Cr2B in Fddd by HSE → calculated energy band gap 0.00 eV; vs experimental value: band gap = 0 eV (a metal, no gap)
monoclinic SnPb$_4$GeBr$_{12}$ in C2/m by r²SCAN0+SOC → calculated energy band gap 3.37 eV
orthorhombic Ag$_2$Cu$_4$La$_2$Sr in Amm2 by r²SCAN → calculated energy band gap 0.00 eV
orthorhombic Bi$_2$MgBa$_2$ (110) in Cmc2$_1$, 9.6 Å thick by LDA → calculated energy band gap 0.68 eV
PtBa$_2$, (11$\bar{2}$0)-oriented film, ~9 Å thick by GGA-PBEsol → calculated energy band gap 0.00 eV
rhombohedral CrTa$_{12}$ (10$\bar{1}$1) in R$\bar{3}$m, 9.2 Å thick by GGA-PBEsol → calculated energy band gap 0.00 eV
tetragonal Ni$_2$PdCo$_2$ (110) in I4/mmm, 5.4 Å thick by HSE → calculated energy band gap 0.00 eV
monoclinic Cu$_2$Ac$_2$O$_5$ (110) in C2/m, 7.8 Å thick by HSE → calculated energy band gap 1.90 eV
cubic GaNa$_3$H$_6$ in Fm$\bar{3}$m by LDA → calculated energy band gap 0.23 eV
hexagonal GaRhLa (10$\bar{1}$0) in P$\bar{6}$2m, 6.1 Å thick by r²SCAN → calculated energy band gap 0.00 eV
monoclinic FeY$_2$C$_2$ (001) in C2/m, 11.3 Å thick by HSE12s → calculated energy band gap 0.00 eV
cubic RhPSe in P2$_1$3 by GGA-PBEsol → calculated energy band gap 1.16 eV
monoclinic Mo$_3$WNbTa (100) in P2$_1$/m, 13.5 Å thick by HSE → calculated energy band gap 0.00 eV
orthorhombic ordered AlAs$_{0.2}$Sb$_{0.8}$ in Imm2 by HSE → calculated energy band gap 1.57 eV
Sn4Hg2S3Te3 in Pm by GW (G0W0 from r²SCAN) → calculated energy band gap 0.82 eV
RbNa2Au3Sb2 in R-3m by HSE12 → calculated energy band gap 0.92 eV